{"formula": "Co9FeCr2N3", "sg": "P-3m1", "xc": "r2SCAN", "density of electronic states g(E) within roughly 0.4 eV on either side of the Fermi level [states/eV per atom]": 0.544, "spin polarisation near the Fermi level [%]": 17.75, "maximum atom-resolved spin moment [μB]": 3.387}
{"formula": "Al5Ni4", "sg": "P-1", "xc": "MACE-MPA-0 (machine-learned potential)", "lowest zone-centre optic mode frequency (negative when imaginary) [cm⁻¹]": 110.9}
{"formula": "In2CuNaSe4", "sg": "Aem2", "xc": "Hartree-Fock", "median optical transition energy [eV]": 11.97}
{"formula": "ReAu3Cu", "sg": "C2/c", "case": "-3% biaxial strain in the (100) plane, other dimensions held", "xc": "r2SCAN", "density of electronic states g(E) within roughly 0.2 eV on either side of the Fermi level [states/eV per atom]": 0.492, "spin polarisation near the Fermi level [%]": 18.00, "maximum atom-resolved spin moment [μB]": 1.651}
{"formula": "HfIn2MgO6", "sg": "R-3", "case": "[1-100] axis strained uniaxially by -1.5%", "xc": "TASK", "computed band gap [eV]": 4.34}
{"formula": "FeCuCaGe2", "sg": "I-4m2", "case": "biaxially strained by +2.4% in the (001) plane", "xc": "PBEsol+DMFT", "remark": "not the ground state", "computed band gap [eV]": 0.00}
{"formula": "FeIr2Zn", "sg": "R-3m", "case": "spins up-up-down-down", "xc": "PBEsol", "maximum atom-resolved spin moment [μB]": 2.415}
{"formula": "Mg2PN3", "sg": "Cmc21", "case": "+2.4% uniaxial strain along [010]", "xc": "PET-OMAD-S (machine-learned potential)", "energy difference ΔE with respect to the unstrained lattice [meV per atom]": 3.695, "tension-positive uniaxial stress [GPa]": 4.619}
{"formula": "Ni3Sb2", "sg": "Ibam", "case": "biaxially strained by -1% in the (001) plane", "xc": "HSE06", "computed band gap [eV]": 0.00}
{"formula": "PtBr3", "sg": "P321", "xc": "PBEsol", "density of electronic states g(E) within roughly 0.4 eV on either side of the Fermi level [states/eV per atom]": 0.537}
{"formula": "ordered Ba1.5Sr0.5CuO3", "sg": "C2", "xc": "LDA", "remark": "doubtful: it includes the strain energy of another functional's geometry", "formation enthalpy [eV/atom]": -2.41}
{"formula": "Cu6Ca2P5", "sg": "I4/mmm", "experimental value": "a = 4.017, c = 24.663 Å (tetragonal, single and double Cu-P layers, 300 K, powder XRD)", "xc": "r2SCAN", "lattice parameter a [Å]": 3.991, "lattice constant c [Å]": 24.45, "ρ_calc [g cm⁻³]": 5.255, "mean NN distance [Å]": 2.432, "minimum distance from P to its nearest neighbors [Å]": 2.247, "longest P bond length in the first coordination shell [Å]": 2.386}
{"formula": "Nb8Ni", "sg": "I4/mmm", "xc": "r2SCAN", "average volume per atom [A^3/atom]": 17.2}
{"formula": "Ta7Co6", "sg": "R-3m", "case": "-0.5% biaxial strain in the (0001) plane", "xc": "PBEsol", "average volume per atom [A^3/atom]": 13.8}
{"formula": "Ga6Te2Se3S", "sg": "P3m1", "xc": "TASK", "hole conductivity effective mass (directional harmonic mean) [m_e]": 0.324}
{"formula": "Sn2Pd2YCa", "sg": "P-3m1", "xc": "PBEsol", "density of electronic states g(E) within roughly 0.2 eV on either side of the Fermi level [states/eV per atom]": 0.447, "modulus of rigidity (Hill average) [GPa]": 36.42, "Hill-averaged Young's modulus [GPa]": 91.50, "elastic stiffness constant C11 [GPa]": 164.9, "elastic stiffness constant C12 [GPa]": 79.60, "elastic stiffness constant C13 [GPa]": 30.74}
{"formula": "MnHf2", "sg": "C2/m", "case": "constrained to the Hf2Mo lattice", "xc": "HSE12s", "magnetic moment per atom [μB/atom]": 1.35}
{"formula": "C28H10F8Te4", "sg": "P2_1/c", "xc": "r²SCAN+D3(BJ)", "remark": "doubtful", "hole conductivity effective mass (directional harmonic mean) [m_e]": 2.421}
{"formula": "C10H20MgO12", "sg": "P-1", "case": "at 1 GPa", "xc": "HLE17", "effective mass of electrons [m_e]": 2.61}
{"formula": "TaO2", "sg": "P2_1/c", "xc": "WC", "remark": "doubtful: it includes the strain energy of another functional's geometry", "energy relative to the rutile phase [meV per atom]": -20.63}
{"formula": "PdCaP", "sg": "P6_3/mmc", "case": "biaxially strained by -2% in the (10-10) plane", "xc": "PET-OMat-S (machine-learned potential)", "average volume per atom [A^3/atom]": 20.0}
{"formula": "Cu2AgSc2", "sg": "I4/mmm", "xc": "r2SCAN", "average volume per atom [A^3/atom]": 16.9}
{"formula": "MgC2", "sg": "P4_2/mnm", "case": "biaxially strained by +1.5% in the (110) plane", "xc": "PET-MAD-S 1.6 (machine-learned potential)", "energy difference ΔE with respect to the unstrained lattice [meV per atom]": 3.515, "mean in-plane normal stress in the tension-positive convention [GPa]": 2.801}
{"formula": "ordered CdS0.25Se0.5Te0.25", "sg": "I-42m", "xc": "r²SCAN-L", "hole conductivity effective mass (directional harmonic mean) [m_e]": 0.251}
{"formula": "MnFe2PtPd2", "sg": "P4mm", "case": "on the lattice of MnFe2PtNi2", "xc": "HSE06", "computed band gap [eV]": 0.00}
{"formula": "L12 Pd3La", "sg": "Pm-3m", "xc": "PBEsol", "formation enthalpy [eV/atom]": -0.79}
{"formula": "SnC", "sg": "P-4m2", "xc": "LAK", "formation enthalpy [eV/atom]": 1.29}
{"formula": "SnAlCo4Mn2", "sg": "R-3m", "xc": "r2SCAN", "average volume per atom [A^3/atom]": 12.3}
{"formula": "MnCr3Se8", "sg": "R-3m", "case": "biaxially strained by -4.5% in the (0001) plane", "xc": "HSE06", "computed band gap [eV]": 0.00}
{"formula": "Ag2Te2S", "sg": "C2/m", "xc": "r2SCAN", "density of electronic states g(E) within roughly 0.2 eV on either side of the Fermi level [states/eV per atom]": 0.430}
{"formula": "yuanjiangite (AuSn)", "experimental value": "volume 22.35 Å³/atom (diffraction)", "xc": "r2SCAN", "average volume per atom [A^3/atom]": 22.9}
{"formula": "MgGeO3", "sg": "R3", "case": "biaxially strained by -2.4% in the (0001) plane", "experimental value": "unstrained MgGeO3 (C2/c): volume 10.88 Å³/atom (293 K, diffraction)", "xc": "PET-OMAD-S+D3(BJ) (machine-learned potential)", "average volume per atom [A^3/atom]": 9.2}